[r2SCAN meta-GGA] CaGeO3 perovskite [Pnma]: cell volume per atom = 10.4 A^3/atom [measured: volume = 10.32 Å³/atom (diffraction)]